Computed values

## Ti-Ta-W compound TiTa2W5 in I4/mmm
HSE06 results
remark: doubtful: it includes the strain energy of another functional's geometry
E_f: -0.02 eV per atom

## potassium oxide (KO) in P-6m2
SCAN results
cell volume per atom: 18.2 Å³/atom
measured: KO (Cmce): volume 19.10 Å³/atom (diffraction)

## Cu3CrTe3Se in R3m
PBEsol+DMFT results
maximum dynamically screened moment of a d shell in the paramagnetic state: 1.803 Bohr magnetons
maximum equal-time d-shell moment: 2.641 Bohr magnetons
quasiparticle mass enhancement: 3.002

## AuAg3 in P-6m2
r²SCAN results
cell volume per atom: 17.4 Å³/atom